compound & space group & system & method & volume [Å³/atom] & lab value \\
\hline
Ge2BiSb3S8 & Cm & - & vdW-DF2 & 28 & - \\
vacancy-ordered double perovskite rubidium hexabromostannate & Fm$\bar{3}$m, No. 225 & +1% biaxial strain in the (110) plane & RPBE & 43 & - \\
rhombohedral AuO$_{2}$Sc & R$\bar{3}$m, No. 166 & - & DFT-LDA & 13 & - \\
trigonal O$_{9}$STeW & P3m1, No. 156 & - & PET-MAD-S 1.6 (machine-learned potential) & 12 & - \\
Pb2ZrTiO6 & I4mm & - & MACE-MPA-0+D3(BJ) (machine-learned potential) & 14 & - \\
double perovskite Sr2AlTaO6 & Fm-3m & - & DFT (PBE) & 12 & - \\
8H-silicon carbide & P6$_{3}$mc, No. 186 & +1.6% biaxial strain in the (0001) plane & Tersoff (force field) & 10 & unstrained SiC (8-layer polytype, P63mc): volume = 10.34 Å³/atom (diffraction) \\
tetragonal AlGa$_{2}$Sb$_{3}$ & I$\bar{4}$m2, No. 119 & - & DFT (PBEsol) & 29 & - \\
trigonal BaCOSn & P3m1, No. 156 & - & rSCAN & 21 & - \\
tetragonal CdI$_{4}$Pb & P4/mmm, No. 123 & - & DFT (PBE) & 40 & - \\
Ge5Sn & Imm2 & - & GFN1-xTB (tight binding) & 25 & - \\
α-cesium lead triiodide & - & - & DFT (PBEsol) & 49 & CsPbI3 (Pnma): volume = 44.51 Å³/atom (295 K, diffraction) \\
rhombohedral Ga$_{3}$In$_{2}$PSb$_{4}$ & R3m, No. 160 & -2% biaxial strain in the (10-10) plane & DFT (PBE) & 30 & - \\
Cs2ScAgCl6 & I4/mmm & - & DFT (PBEsol) & 27 & - \\
ilmenite TiFeO3 & R-3 & - & DFT (PBEsol) & 10 & volume = 10.53 Å³/atom (diffraction) \\
hexagonal close-packed palladium & - & - & DFT-LDA & 14 & Pd (Fm-3m): volume = 14.71 Å³/atom (diffraction) \\
tetragonal Ba$_{2}$LaO$_{6}$Ta & P4/mmm, No. 123 & - & DFT (r2SCAN) & 17 & - \\
tetragonal Br$_{2}$Cs$_{2}$Na$_{2}$O & I4/mmm, No. 139 & - & PBE+D3(BJ) & 36 & - \\
orthorhombic Na$_{2}$O$_{2}$Pt & Immm, No. 71 & - & DFT-LDA & 13 & volume = 13.71 Å³/atom (diffraction) \\
rhombohedral Al$_{4}$As$_{5}$Ga & R3m, No. 160 & +2.4% biaxial strain in the (0001) plane & PET-MAD-S 1.6 (machine-learned potential) & 24 & - \\
Hf3ZrO8 & Amm2 & - & DFT (r2SCAN) & 11 & - \\
Ti6CN5 & P-3m1 & - & WC & 9 & - \\
trigonal Hg$_{6}$S$_{2}$SeTe$_{3}$ & P31m, No. 157 & -1.5% biaxial strain in the (10-10) plane & DFT (PBEsol) & 30 & - \\
orthorhombic Co$_{5}$Ge$_{6}$HfNi & Cmm2, No. 35 & - & SevenNet-l3i5 (machine-learned potential) & 13 & - \\